First-principles data

Within r2SCAN, VLiO3 (space group Pbcn) (remark: without LO-TO splitting) is found to have a highest phonon wavenumber at q = 0 (without LO–TO splitting) of 1047 1/cm. CrAl3Be18O24 (space group P-31m) was studied in r²SCAN+U (remark: without LO-TO splitting), where its highest phonon wavenumber at q = 0 (without LO–TO splitting) equals 1087 1/cm. Within r²SCANh, Ta4Ca5O15 (space group P-3c1) (remark: without LO-TO splitting) is found to have a highest phonon wavenumber at q = 0 (without LO–TO splitting) of 945 1/cm. Within r2SCAN, WMgErLiN4 (space group Pc) (remark: without LO-TO splitting) is found to have a highest phonon wavenumber at q = 0 (without LO–TO splitting) of 889 1/cm. Within r2SCAN, Zn7Ba3O10 (space group Pnnm) (remark: without LO-TO splitting) is found to have a highest phonon wavenumber at q = 0 (without LO–TO splitting) of 660 1/cm. GaGeSi3As (space group P2_12_12_1) was studied in r²SCANh (remark: without LO-TO splitting), where its highest phonon wavenumber at q = 0 (without LO–TO splitting) equals 493 1/cm. Within r²SCAN+U, h-FeGdO3 (remark: without LO-TO splitting) is found to have a highest phonon wavenumber at q = 0 (without LO–TO splitting) of 709 1/cm. Experimentally, FeGdO3 (Pnma) has a highest zone-centre phonon of 640.5 cm⁻¹ (powder, 80 K, Raman). Within r2SCAN, KMg3AlSi3O10(OH)2 (space group P1) (remark: without LO-TO splitting) is found to have a highest phonon wavenumber at q = 0 (without LO–TO splitting) of 3888 1/cm. Al3BeAs3Se (space group Pmn2_1) was studied in HSEsol (remark: without LO-TO splitting), where its highest phonon wavenumber at q = 0 (without LO–TO splitting) equals 532 1/cm. TiGaAcSrO6 (space group F-43m) was studied in PBE0 (remark: without LO-TO splitting), where its highest phonon wavenumber at q = 0 (without LO–TO splitting) equals 813 1/cm. Within r2SCAN, MgCuKSiS4 (space group Pc) (remark: without LO-TO splitting) is found to have a highest phonon wavenumber at q = 0 (without LO–TO splitting) of 540 1/cm. Within r2SCAN, Ba3Y2O6 (space group I4/mmm) (remark: without LO-TO splitting) is found to have a highest phonon wavenumber at q = 0 (without LO–TO splitting) of 572 1/cm. Within HSE06, Ge2B2As4O13 (space group Pba2) (remark: without LO-TO splitting) is found to have a highest phonon wavenumber at q = 0 (without LO–TO splitting) of 1436 1/cm. Within r²SCANh, Al2MgSiAs4 (space group Pc) (remark: without LO-TO splitting) is found to have a highest phonon wavenumber at q = 0 (without LO–TO splitting) of 410 1/cm. TaTiNdO6 (space group Pc) was studied in r²SCANh (remark: without LO-TO splitting), where its highest phonon wavenumber at q = 0 (without LO–TO splitting) equals 860 1/cm. Bi2Ti3O9 (space group C2/c) was studied in r²SCANh (remark: without LO-TO splitting), where its highest phonon wavenumber at q = 0 (without LO–TO splitting) equals 944 1/cm. Within r²SCAN+U, TiNiNa2O4 (space group P2/c) (remark: without LO-TO splitting) is found to have a highest phonon wavenumber at q = 0 (without LO–TO splitting) of 652 1/cm. Within r²SCAN+U, TaFeBiNaO6 (space group R3) (remark: without LO-TO splitting) is found to have a highest phonon wavenumber at q = 0 (without LO–TO splitting) of 823 1/cm. Within r²SCANh, Ba2GeO4 (space group Pnma) (remark: without LO-TO splitting) is found to have a highest phonon wavenumber at q = 0 (without LO–TO splitting) of 784 1/cm. Within r2SCAN, PaSr2P3 (space group C2/m) (remark: without LO-TO splitting) is found to have a highest phonon wavenumber at q = 0 (without LO–TO splitting) of 310 1/cm. Within r²SCANh, SnHg2SiP4 (space group I-4) (remark: without LO-TO splitting) is found to have a highest phonon wavenumber at q = 0 (without LO–TO splitting) of 460 1/cm. Within r²SCAN0, Na2Hf3O8 (space group P2_1/m) (remark: without LO-TO splitting) is found to have a highest phonon wavenumber at q = 0 (without LO–TO splitting) of 952 1/cm. Within r2SCAN, cubic spinel Zn2SiO4 (remark: without LO-TO splitting) is found to have a highest phonon wavenumber at q = 0 (without LO–TO splitting) of 829 1/cm. GaFeBi2O6 (space group Pc) was studied in r²SCAN+U (remark: without LO-TO splitting), where its highest phonon wavenumber at q = 0 (without LO–TO splitting) equals 674 1/cm. Within r²SCAN+rVV10, VMg3S4 (space group Pm-3m) (remark: without LO-TO splitting) is found to have a highest phonon wavenumber at q = 0 (without LO–TO splitting) of 317 1/cm. Ca5(BO3)3F (space group Cm) was studied in r2SCAN (remark: without LO-TO splitting), where its highest phonon wavenumber at q = 0 (without LO–TO splitting) equals 1341 1/cm. CsNbO2F2 (space group Pc) was studied in r2SCAN (remark: without LO-TO splitting), where its highest phonon wavenumber at q = 0 (without LO–TO splitting) equals 889 1/cm. Within r²SCAN+U, Ti4Fe3CaO12 (space group R3) (remark: without LO-TO splitting) is found to have a highest phonon wavenumber at q = 0 (without LO–TO splitting) of 751 1/cm. Within r2SCAN, Ga5Mg5SrBa4Na5Se20 (space group I-4) (remark: without LO-TO splitting) is found to have a highest phonon wavenumber at q = 0 (without LO–TO splitting) of 323 1/cm. AuAgK2S2 (space group C2/m) was studied in r²SCANh (remark: without LO-TO splitting), where its highest phonon wavenumber at q = 0 (without LO–TO splitting) equals 338 1/cm. Within HSEsol, In3AuPt2Zr3Li2 (space group I-4m2) (remark: without LO-TO splitting) is found to have a highest phonon wavenumber at q = 0 (without LO–TO splitting) of 390 1/cm. Ti3La2O9 (space group C2/m) was studied in r²SCANh (remark: without LO-TO splitting), where its highest phonon wavenumber at q = 0 (without LO–TO splitting) equals 880 1/cm.